DFT results

Within PET-OMAD-S (machine-learned potential), MgHgS₂ (space group P4̄m2, no. 115) (-2% uniaxial deformation along [100]) is found to have a cell volume per atom of 23.7 A^3/atom.

NaCl-type BaSe was studied in DFT-PBEsol, where its cell volume per atom equals 35.1 A^3/atom. As measured, it has a volume of 35.94 Å³/atom (diffraction).